rhombohedral NbLiF$_{3}$ (R$\bar{3}$, #148) by PBE => volume per atom 11.1 Å^3/atom
SnSi4C5 (P3m1) by r²SCAN => volume per atom 11.4 Å^3/atom
wurtzite ZnS (P63mc) by PBEsol+D3 => volume per atom 18.7 Å^3/atom [experiment: volume 19.81 Å³/atom (diffraction)]
tetragonal Al$_{2}$LuYO$_{6}$ (I$\bar{4}$2m, #121), at 15 GPa by PET-OMat-S (machine-learned potential) => volume per atom 9.5 Å^3/atom
monoclinic InSc$_{5}$N$_{6}$ (P2/m, #10) by RPBE => volume per atom 12.1 Å^3/atom
trigonal ordered W$_{0.5}$Mo$_{0.5}$S$_{2}$ (P$\bar{3}$m1, #164) by rev-vdW-DF2 => volume per atom 17.9 Å^3/atom
rhombohedral SnPbSSe (R3m, #160) by PET-OMAD-S (machine-learned potential) => volume per atom 26.0 Å^3/atom
Co3Pd4Ni3 (Cm) by PET-OMat-S (machine-learned potential) => volume per atom 12.8 Å^3/atom
tetragonal CuNiCo (I4mm, #107), -1% biaxial strain in the (100) plane by EAM (force field) => volume per atom 11.1 Å^3/atom
cubic SnSTe (F$\bar{4}$3m, #216) by PBE => volume per atom 29.7 Å^3/atom
tetragonal ordered W$_{0.5}$Mo$_{0.5}$Ge$_{0.25}$Si$_{1.75}$ (P4mm, #99), +1.2% biaxial strain in the (001) plane by PBE => volume per atom 14.1 Å^3/atom
tetragonal ordered Sn$_{0.5}$Ge$_{0.5}$O$_{2}$ (P$\bar{4}$2$_{1}$m, #113) by PBE => volume per atom 11.3 Å^3/atom
tetragonal Tl$_{2}$SbBi (P4/mmm, #123), -1% uniaxial strain along [001] by LDA => volume per atom 28.6 Å^3/atom
BaCaTi2O6 (P4/mmm), P4/mmm order with 67% unlike pairs by LDA => volume per atom 11.7 Å^3/atom
rock-salt GaAs (Fm$\bar{3}$m, #225) by MACE-MPA-0 (machine-learned potential) => volume per atom 19.0 Å^3/atom [experiment: GaAs (F-43m): volume 22.59 Å³/atom (diffraction)]
PbZn2N2 (lead zinc nitride) (#10) by r²SCAN => volume per atom 14.9 Å^3/atom
hexagonal In$_{2}$Sr (P6$_{3}$/mmc, #194), -1% uniaxial strain along [1-100] by PET-OMAD-S (machine-learned potential) => volume per atom 28.6 Å^3/atom
orthorhombic ordered Sn$_{0.5}$Ge$_{0.5}$ (Fmmm, #69), +4.5% biaxial strain in the (001) plane by PBEsol => volume per atom 23.2 Å^3/atom
trigonal Ni$_{7}$CoSi$_{4}$ (P$\bar{3}$m1, #164) by r²SCAN+rVV10 => volume per atom 10.5 Å^3/atom
antifluorite ReK$_{2}$Br$_{6}$ (Fm$\bar{3}$m, #225), +2.4% biaxial strain in the (001) plane by r²SCAN (remark: not the ground state) => volume per atom 32.4 Å^3/atom [experiment: unstrained ReK2Br6 (Fm-3m): volume 31.65 Å³/atom (diffraction)]
Hg4S3Te (Cm) by PBE => volume per atom 29.6 Å^3/atom
tetragonal SnSi$_{2}$Ge$_{3}$ (I$\bar{4}$m2, #119), +0.75% biaxial strain in the (001) plane by GFN1-xTB (tight binding) => volume per atom 24.7 Å^3/atom
epsilon-TiH2 (I4/mmm), +0.5% biaxial strain in the (110) plane by revPBE => volume per atom 7.3 Å^3/atom [experiment: unstrained TiH2 (I4/mmm): volume 7.25 Å³/atom (diffraction)]
t-Te by RPBE+D3 => volume per atom 33.9 Å^3/atom [experiment: volume 34.00 Å³/atom (diffraction)]
monoclinic ordered Sn$_{0.5}$Si$_{0.5}$O$_{2}$ (P2$_{1}$, #4) by PBEsol => volume per atom 17.5 Å^3/atom
rhombohedral ordered Sn$_{0.125}$Si$_{0.875}$ (R3, #146), at 4.5 GPa by PBEsol => volume per atom 18.2 Å^3/atom
ThTc2Si2 (I4/mmm), -0.8% biaxial strain in the (001) plane by optB86b-vdW => volume per atom 17.6 Å^3/atom
tetragonal PbC$_{3}$ (P$\bar{4}$m2, #115) by rev-vdW-DF2 => volume per atom 12.2 Å^3/atom
Sr2HfTiO6 (P4/mmm), -1.5% biaxial strain in the (001) plane by PBEsol => volume per atom 12.5 Å^3/atom
monoclinic InAg (C2/m, #12) by PBEsol => volume per atom 20.2 Å^3/atom
tetragonal Zn$_{3}$Rh$_{3}$Hf$_{2}$ (P4mm, #99), +1% biaxial strain in the (001) plane by PET-OMAD-S (machine-learned potential) => volume per atom 15.4 Å^3/atom
MnZnO2 (P3m1), +3% biaxial strain in the (0001) plane by PBEsol => volume per atom 12.7 Å^3/atom